Crystal & Symmetry & System & Functional & Volume [Å³/atom] & observed \\
\hline
tetragonal Li2SrNb2O7 & I4/mmm & biaxial ε∥ = -1%, (001) plane & PBEsol & 11.6 & unstrained Li2SrNb2O7 (I4/mmm): volume 11.76 Å³/atom (diffraction) \\